Calculated properties

(11$\bar{2}$0) GeSi$_{5}$ surface (space group P3m1), 7.8 Å film with H-terminated surfaces | PW91 | conduction band minimum below the vacuum level 3.51 eV
SnSi$_{9}$ (space group Cm), neutral Si vacancy ($\mathrm{V_{Si}}$) (site 5 of 9), 30-atom host supercell, Si-rich regime | DFT (r2SCAN) | E$_{f}$ 3.70 eV
delta-WN (space group P-6m2), (11-20) surface, 8.5 Å film | DFT (PBEsol) | electronic density of states near the Fermi level (within about 0.2 eV) 0.536 states/eV per atom
Co$_{4}$HfZrSiGe$_{3}$ (space group Amm2) | MACE-MPA-0 (machine-learned potential) | G$_{VRH}$ 73.66 GPa | Young's modulus (Voigt–Reuss–Hill average) 193.2 GPa | ω$_{max}$(Γ) of the simulation cell 399.8 cm-1 | Co$_{4}$HfZrSi$_{4}$–Co$_{4}$HfZrGe$_{4}$ mixing energy (Cmmm endmembers as reference) 0.748 meV/atom | ν (Hill average) 0.311 | v$_{L}$ (polycrystal) 5.556 km/s
NiPt, (100) film, about 9 Å thick ({111} on the underlying cubic axes), with Pd for the outermost Pt | DFT (PBE) | work function 5.04 eV
Fe$_{4}$SiGeO$_{8}$ (space group F$\bar{4}$3m) | CHGNet 0.3.0 (machine-learned potential) | G$_{VRH}$ 26.58 GPa | Young's modulus (Voigt–Reuss–Hill average) 74.62 GPa | ω$_{max}$(Γ) of the simulation cell 685.4 cm-1 | Fe$_{2}$SiO$_{4}$–Fe$_{2}$GeO$_{4}$ mixing energy (Fd$\bar{3}$m endmembers as reference) 2.839 meV/atom | ν (Hill average) 0.404 | v$_{L}$ (polycrystal) 5.753 km/s
Sc$_{2}$Ge$_{2}$Te$_{5}$ (space group P$\bar{3}$m1), neutral Sc vacancy ($\mathrm{V_{Sc}}$), 36-atom simulation cell | DFT (PBEsol) (remark: doubtful: the moment doesn't fit the electron count, so bands are partly filled on this k-mesh) | net spin magnetization integrated over the cell 0.763 μB | highest spin magnetic moment among all atomic sites 0.071 μB
Cd$_{3}$HgS$_{3}$Se (space group P3m1) | PET-OMat-S+D3(BJ) (machine-learned potential) | G$_{VRH}$ 14.77 GPa | Young's modulus (Voigt–Reuss–Hill average) 40.67 GPa | stiffness matrix element C11 75.26 GPa | stiffness matrix element C12 47.53 GPa | stiffness matrix element C13 40.64 GPa | stiffness matrix element C33 86.95 GPa
(001) CdAs surface (space group Pbca), 8.0 Å thick film | rev-vdW-DF2 | ionisation energy 4.81 eV
TaNb$_{2}$N$_{3}$ (space group Amm2) | rev-vdW-DF2 (remark: doubtful) | electronic density of states near the Fermi level (within about 0.2 eV) 0.077 states/eV per atom
(110) LiCrRu$_{2}$ surface (space group Fm$\bar{3}$m), 4.1 Å thick film | DFT-LDA (remark: doubtful) | electronic density of states near the Fermi level (within about 0.2 eV) 1.209 states/eV per atom
C40 NbSi2 (space group P6422), (0001) surface, 6.6 Å film | DFT (PBE) | work function 4.06 eV; vs experimental value: NbSi2 (P6222): work function = 4.19 eV (298 K)
3R-ZrCl2 (space group R3m) | HSE06@PBE | calculated band gap 1.32 eV
(010) GeSi$_{3}$C surface (space group Cm), 7.1 Å thick film | DFT (PBEsol) | specific surface energy 1.35 J/m^2
greenockite (cadmium sulphide), (10$\bar{1}$0) slab, 14.3 Å thick film | PBE+D3(BJ) | ionisation energy 5.90 eV; vs experimental value: CdS (P63mc): ionisation energy = 7.26 eV (photoemission)
In$_{2}$AlAs$_{2}$Sb (space group Imm2) | SevenNet-l3i5 (machine-learned potential) | elastic-constant Debye temperature T$_{D}$ 219.4 K
ScTa$_{3}$Re$_{2}$ (space group Imm2) | DFT (PBE) | volume per atom 18.2 A^3/atom
bismuth monotelluride (space group P$\bar{3}$m1), P-for-Te substitution ($\mathrm{P_{Te}}$) (site 2 of 3), 1 in every 18 substituted | PBE+D3(BJ) | lattice parameter along the a axis 4.374 Å | c lattice constant 23.96 Å | doped-site bond distance d$_{avg}$, averaged over the 3 nearest neighbours 2.761 Å | volumetric strain based on volume per atom -1.401 %
SrPbTi$_{2}$O$_{6}$ (space group Fm$\bar{3}$m) | MACE-MPA-0 (machine-learned potential) | G$_{VRH}$ 96.79 GPa | Young's modulus (Voigt–Reuss–Hill average) 245.0 GPa | ω$_{max}$(Γ) of the simulation cell 779.1 cm-1 | ν (Hill average) 0.266 | v$_{L}$ (polycrystal) 6.829 km/s | shear sound speed (polycrystalline) 3.858 km/s
InGa$_{3}$Se$_{2}$S$_{2}$ (space group P3m1), Pb-for-In substitution ($\mathrm{Pb_{In}}$), 1 in every 4 substituted | r2SCAN+rVV10 (remark: doubtful: it includes the strain energy of another functional's geometry) | substitution energy 1.88 eV
(100) SrIn$_{2}$Al$_{2}$ surface (space group Imm2), 9.4 Å thick film | DFT (PBE) | work function 3.77 eV
fluorite-type PtAl2 (space group Fm-3m), neutral Pt vacancy, 48-atom cell, Al-rich | rev-vdW-DF2 (remark: doubtful: it includes the strain energy of another functional's geometry) | E$_{f}$ 0.71 eV
Co$_{2}$PtSi$_{6}$ (space group P$\bar{3}$m1) | DFT (r2SCAN) (remark: doubtful) | electronic density of states near the Fermi level (within about 0.2 eV) 0.241 states/eV per atom
Zr$_{3}$SiO$_{8}$ (space group P2/m) | DFT (PBEsol) | volume per atom 11.5 A^3/atom